First-principles data

Compound, Space group, System, Method, Volume [Å³ per atom], lab value
scheelite-type SrMoO4, I41/a, at 8 GPa, DFT (PBEsol), 13.1, SrMoO4 (I41/a) at ambient pressure: volume = 14.59 Å³/atom (diffraction)
Gd₂Rh₃Al, "R-3m, no. 166", -, DFT (r2SCAN), 18.0, -
Pb2HgSSe2, I4mm, -, DFT (r2SCAN), 26.8, -
SrCuO₆I, "P-31m, no. 162", -, DFT (r2SCAN), 14.3, -